compound	symmetry	system	theory	remark	result	experiment
orthorhombic cadmium selenide	Pmmn, #59	arsenic dopant on a selenium site (As$_{\mathrm{Se}}$) (site 1 of 2), substituted fraction x = 1/12	r2SCAN+rVV10	-	substitutional energy 2.14 eV	-
(11-20) hexagonal ordered V$_{2}$Ge$_{0.5}$Si$_{0.5}$N surface	P-6m2, #187	4.4 Å thick layer	HSE06 hybrid DFT	-	work function 4.08 eV	-
orthorhombic ScPd$_{5}$Ge$_{2}$	Immm, #71	-	r2SCAN+rVV10	-	density of states within about 0.4 eV of the Fermi energy 0.430 states/eV per atom	-
monoclinic ordered Sn$_{0.5}$Ge$_{0.5}$S$_{0.75}$Se$_{1.25}$	Pm, #6	sheet, 1L	r2SCAN+rVV10	doubtful	electron affinity 5.70 eV	-
Rh2Ag2Cu10TaAl	Fmm2	-	DFT (PBEsol)	-	D$_{calc}$ 10.10 g/cc; average nearest-neighbor distance 2.557 Å; lattice parameter a 8.512 Å; b 11.15 Å; c lattice constant 8.769 Å; average bond length from Al to its 12 closest atoms 2.607 Å	-
(010) monoclinic Y$_{3}$Ag$_{2}$Si$_{4}$ surface	C2/m, #12	4.2 Å thick layer	DFT (PBEsol)	-	surface energy σ 1.32 J/m^2	-
rhombohedral Hf$_{4}$Ti$_{3}$CN$_{6}$	R3m, #160	-	HSE06 hybrid DFT	-	ΔE$_{f}$ -1.68 eV per atom	-
LiBaGaP2	C2/m	(100) surface, 10.8 Å film	DFT (PBEsol)	-	surface energy σ 0.93 J/m^2	-
(101) tetragonal ScTa$_{4}$Fe$_{5}$ surface	P4/mmm, #123	8.9 Å thick layer	DFT (PBEsol)	-	magnetization M 0.35 Bohr magnetons per atom	-
CrMo2WPt4Pd4	Pmm2	-	MS1	-	density of states within about 0.4 eV of the Fermi energy 0.620 states/eV per atom; degree of spin polarisation around E$_{F}$ 11.22 %; highest spin moment of any atom 2.594 μB	-
(101) tetragonal Mg$_{4}$La$_{3}$ surface	I4/mmm, #139	10.3 Å thick layer	MACE-MPA-0 (machine-learned potential)	-	surface energy σ 0.72 J/m^2	-
tetragonal PtNi$_{12}$Sb$_{3}$	P4/mmm, #123	zinc dopant on a nickel site (Zn$_{\mathrm{Ni}}$) (site 5 of 5), x_Zn = 4.17%	r2SCAN meta-GGA	-	lattice parameter a 3.676 Å; c lattice constant 14.79 Å; average bond length at the dopant site (12 nearest neighbors) 2.635 Å; relative change in mean atomic volume 1.133 %	-
Pd3Se	I-4	-	r2SCAN meta-GGA	-	density of states within about 0.4 eV of the Fermi energy 0.455 states/eV per atom	-
tetragonal ordered Ba$_{0.5}$Sr$_{0.25}$Ca$_{0.25}$TiO$_{3}$	I4mm, #107	-	rigid-ion Morse (force field)	doubtful	Debye temperature from elastic constants 592.1 K	-
Hf10Zn4AlGa	Cmmm	-	PET-MAD-S 1.6 (machine-learned potential)	-	ΔE$_{f}$ -0.23 eV per atom	-
tetragonal B$_{2}$AsP	P-4m2, #115	-	MACE-MPA-0+D3(BJ) (machine-learned potential)	-	energy relative to the composition-weighted average of BP and BAs in their F-43m forms 6.630 meV per atom	-
monoclinic ordered Ba$_{0.25}$Sr$_{0.5}$Ca$_{0.25}$Se	P2/m, #10	neutral selenium vacancy (V$_{\mathrm{Se}}$) (next to 2 Ba, 1 Ca and 3 Sr), 32 atoms per supercell	r2SCAN50	-	theoretical max. energy gap near E$_{F}$ 2.731 eV; theoretical gap between the highest occupied and lowest unoccupied levels 2.505 eV; net μ$_{spin}$ per cell 0.000 μB; highest spin moment of any atom 0.041 μB	-
Nb5VMo6Si4	C2	-	PET-MAD-S 1.6 (machine-learned potential)	-	bulk elastic modulus 183 GPa	-
(100) orthorhombic MgZrRh surface	Pnma, #62	11.1 Å thick layer	DFT (PBEsol)	-	surface energy σ 1.92 J/m^2	-
NbRuGe	P-6m2	-	DFT (PBEsol)	-	density of states within about 0.2 eV of the Fermi energy 0.497 states/eV per atom; mean Fermi speed 5.713 10⁵ m/s; modulus of rigidity (Hill average) 93.29 GPa; Hill Young's modulus E$_{H}$ 246.2 GPa; C11 410.4 GPa; C12 228.2 GPa	-
V3Mn	Fm-3m	-	OFR2	-	density of states within about 0.2 eV of the Fermi energy 1.060 states/eV per atom; mean Fermi speed 3.935 10⁵ m/s	-
trigonal Pd$_{6}$BC	P312, #149	-	HSE06 hybrid DFT	doubtful: it includes the strain energy of another functional's geometry	ΔE$_{f}$ -0.13 eV per atom	-
stannite-type Cu$_{2}$CdSnTe$_{4}$	-	tungsten dopant on a cadmium site (W$_{\mathrm{Cd}}$), substituted fraction x = 1/4	DFT-LDA	doubtful: it includes the strain energy of another functional's geometry	substitutional energy 3.28 eV	-
orthorhombic Ba$_{3}$PAs	Cmmm, #65	selenium dopant on an arsenic site (Se$_{\mathrm{As}}$) (4-fold site), substituted fraction x = 1/6	DFT (PBEsol)	doubtful: it relaxed to a cell whose proportions differ from the given one's by over 8%	substitutional energy -1.35 eV	-
LaPtGe2	Cmcm	(001) surface, 11.0 Å film	r2SCAN meta-GGA	-	work function 3.85 eV	-
tetragonal Fr$_{2}$KNiF$_{6}$	I4/mmm, #139	neutral hydrogen interstitial defect (H$_{\mathrm{i}}$), 30 atoms per supercell, pure elements as reference	DFT (PBEsol)	-	formation enthalpy 2.24 eV	-
CuAu-ordered copper indium sulfide	-	-	DFT-LDA	-	bulk elastic modulus 83 GPa	CuInS2 (I-42d): bulk modulus = 75 GPa
monoclinic Y$_{2}$ZrO$_{5}$	C2/c, #15	neutral yttrium self-interstitial (Y$_{\mathrm{i}}$), 32 atoms per supercell	mTASK	-	net μ$_{spin}$ per cell 1 μB; highest spin moment of any atom 0.400 μB	-
orthorhombic ordered Cd$_{0.25}$Hg$_{0.75}$Te	Amm2, #38	-	HSE06 hybrid DFT	-	theoretical max. energy gap near E$_{F}$ 0.216 eV; theoretical gap between the highest occupied and lowest unoccupied levels 0.216 eV	-
rhombohedral BaPdNiGa	R3m, #160	indium dopant on a palladium site (In$_{\mathrm{Pd}}$), substituted fraction x = 1/8	r2SCAN+SOC	-	density of states within about 0.4 eV of the Fermi energy 0.550 states/eV per atom	-
(010) orthorhombic Ca$_{2}$YAu$_{3}$ surface	Cmmm, #65	22.8 Å thick layer	v2-sregTM	-	work function 3.08 eV	-
Ag3Ga2	R-3	-	DFT (PBEsol)	doubtful	density of states within about 0.4 eV of the Fermi energy 0.253 states/eV per atom	-